DFT results

Cd8Se3Te5 [P3m1] / Stillinger-Weber (force field) / volume per atom: 32 Å³/atom
W4AuSnC2 [P-6m2] / GGA-PBEsol (remark: without LO-TO splitting) / highest phonon wavenumber at q = 0 (without LO–TO splitting): 670 cm⁻¹
ScCuTe2 [P-42_1m] / GAM (remark: without LO-TO splitting) / highest phonon wavenumber at q = 0 (without LO–TO splitting): 192 cm⁻¹
CaMoN2 [P6_3/mmc] / HSE / calculated E_gap: 0.4 eV
NaLi3H4Se4 [C2] / TASK / electron effective mass: 0.52 m0
TlCoF6 [R-3] / GGA-PBEsol / frequency of the lowest Γ-point optical mode (negative values denote imaginary frequencies): 109.1 cm⁻¹
Cr2Ni3AuPd2 [Fmmm] / BEEF-vdW / net spin moment: 0.7 μB/atom
Al2Ga2SnAs2Se [C2] / HSE / maximum zone-centre vibrational frequency of the computational cell: 355.4 cm⁻¹ / energy of mixing ΔE_mix (reference states: Ga4SnAs2Se and Al4SnAs2Se, both in space group I-42m): -0.976 meV/atom
CoB [Pnma] / RPA@r²SCAN / energy relative to the Cmcm phase: -14.11 meV/atom
Zr2Ta2Rh [I4/mmm] / PET-OMAD-S (machine-learned potential) / elastic stiffness constant C44: 50.74 GPa / ν (Hill average): 0.360 / longitudinal wave velocity of the polycrystalline aggregate: 4.198 km/s / polycrystalline transverse sound velocity: 1.961 km/s / Debye temperature from elastic constants: 250.0 K
RuCu3 [Pmmm] / PET-MAD-S 1.6 (machine-learned potential) / bulk modulus: 173 GPa
Ba3In2O6 [I4/mmm], ε_[110] = +2%, uniaxial / r²SCAN50 / calculated E_gap: 5.0 eV [measured: unstrained Ba3In2O6 (tetragonal, I4/mmm): band gap = 2.8 eV (powder)]